DFT results

Task: estimate the r²SCAN+rVV10 result for BiCa$_4$In [No. 26].
Answer: volume per atom 32.3 A^3/atom

Q: What does r2SCAN give for a (111)-oriented Lu$_2$O$_7$Zr$_2$ surface [No. 12]?
A: The IP is 6.33 eV.

Task: estimate the LDA result for a (0001)-oriented La$_6$Rh$_5$ surface [No. 162].
Answer: E$_{surf}$ 1.05 J m⁻²

Q: What does r2SCAN give for La$_3$NbO$_7$ [No. 63]?
A: The total magnetic moment per atom is 0.00 Bohr magnetons per atom.

Q: What does LDA give for Au$_{17}$B$_6$Pt$_{27}$Ta [No. 156]?
A: The calculated band gap is 0.00 eV.

Task: estimate the r2SCAN result for O$_4$SbSc [No. 109].
Answer: ρ$_{calc}$ 5.39 g cm⁻³, formation energy ΔE$_{cp}$ relative to the most competing phases 23 meV per atom and E$_{coh}$ per atom 5.52 eV per atom

Task: estimate the r²SCAN+rVV10 result for Ba12Mg2ZrAs8Te4 [P2].
Answer: compression modulus 37 GPa

Task: estimate the HSEsol result for Cu3TaTeSeS2 [Cm].
Answer: volume per atom 22.3 A^3/atom

Task: estimate the r²SCAN+U+rVV10 result for NiMoO$_4$ (nickel(II) molybdate) [No. 63].
Answer: largest atom-resolved magnetic moment 1.70 μB, saturation magnetization 0.00 T and energy of the lowest non-ferromagnetic order relative to the ferromagnetic state -4 meV per magnetic atom
In experiments on NiMoO4 (C2/m), the ordered moment is 1.62 μB (for Ni, 1.5 K, neutron powder diffraction).

Task: estimate the r²SCAN+rVV10 result for ordered K$_{0.5}$Na$_{0.5}$GaTe$_2$ [No. 15].
Answer: shear modulus G 9 GPa and elastic modulus (E) 23 GPa

Task: estimate the r²SCAN+rVV10 result for AgGaTe2 [Pna21].
Answer: shear modulus G 17 GPa and elastic modulus (E) 47 GPa

Q: What does r²SCAN+rVV10 give for neutral $\mathrm{v_{S}}$ in Ba$_2$FeS$_4$ [No. 11]?
A: The change in net magnetic moment per vacancy is 0.72 μB.

Task: estimate the r²SCAN+rVV10 result for Cu$_2$Rb$_2$Te$_4$Zr [No. 21].
Answer: compression modulus 28 GPa

Q: What does r2SCAN give for the (110) surface of Zn8Be8Ge15RuN32 [P-4]?
A: The E$_{surf}$ is 1.95 J m⁻².

Task: estimate the r2SCAN result for IrMgO$_4$ [No. 14].
Answer: compression modulus 167 GPa

Q: What does r2SCAN give for InLaO$_{12}$Sb$_2$Ti$_2$ [No. 149]?
A: The calculated band gap is 3.32 eV.